{"compound": "NaLiScMnSe4", "space_group": "P2/m", "method": "r2SCAN", "electronic density of states near the Fermi level (within about 0.4 eV) [states/eV per atom]": 0.234, "DOS spin polarization near EF [%]": 90.93, "highest Γ-point phonon frequency of the simulation cell [1/cm]": 271.8, "largest atomic spin magnetic moment [μ_B]": 4.141, "alloy formation enthalpy from the P2/m parent compounds Li₂ScMnSe₄ and Na₂ScMnSe₄ [meV atom⁻¹]": 16.57}
{"compound": "AgYCaTe₃", "space_group": "Cmcm", "method": "PET-MAD-S 1.6 (machine-learned potential)", "formation energy [eV atom⁻¹]": -1.4}
{"compound": "Ni₉PtMn₂", "space_group": "P3̄m1", "method": "optB88-vdW", "net magnetization [μB/atom]": 1.0}
{"compound": "CaC₄O₄", "space_group": "I4₁/amd", "method": "AM05", "calculated smallest direct gap [eV]": 3.825}
{"compound": "AlFeMnMo", "space_group": "P4mm", "system": "biaxially strained by +2.4% in the (100) plane", "method": "r2SCAN", "electronic density of states near the Fermi level (within about 0.2 eV) [states/eV per atom]": 0.376, "Fermi velocity averaged over the Fermi surface [10⁵ m/s]": 2.805, "E_strain [meV atom⁻¹]": 18.88, "direction-averaged in-plane stress σip (positive for tension) [GPa]": 9.953}
{"compound": "Mo2Ru3Ni", "space_group": "P3m1", "method": "LDA", "electronic density of states near the Fermi level (within about 0.2 eV) [states/eV per atom]": 1.066}
{"compound": "CuCoTa₁₀", "space_group": "C2/m", "method": "PBEsol", "calculated band gap [eV]": 0.0}
{"compound": "CS14", "space_group": "R-3m", "system": "at 4.5 GPa", "experimental value": "CS14 (R-3m) at ambient pressure: a = 10.668, c = 11.551 Å (diffraction)", "method": "HSE06+D3", "lattice parameter along the a axis [angstrom]": 10.05, "unit-cell parameter c [angstrom]": 10.80, "ρ_calc [g cm⁻³]": 2.431, "mean nearest-neighbour distance [angstrom]": 1.927, "d_min(S–first shell) [angstrom]": 1.539, "maximum distance from S to its first-shell neighbors [angstrom]": 2.024}
{"compound": "AlIn₂As₂Sb", "space_group": "Cm", "method": "TPSSh", "calculated band gap [eV]": 0.7}
{"compound": "ZrZn5", "space_group": "P2/m", "method": "r2SCAN+D3(BJ)-ATM", "electronic density of states near the Fermi level (within about 0.4 eV) [states/eV per atom]": 0.359}
{"compound": "AlSc₄N₅", "space_group": "Immm", "method": "PET-OMAD-S (machine-learned potential)", "bulk modulus B0 [GPa]": 210}
{"compound": "PtAl₃Mo₂W₂", "space_group": "Cmm2", "method": "PET-OMat-S (machine-learned potential)", "formation energy [eV atom⁻¹]": -0.2}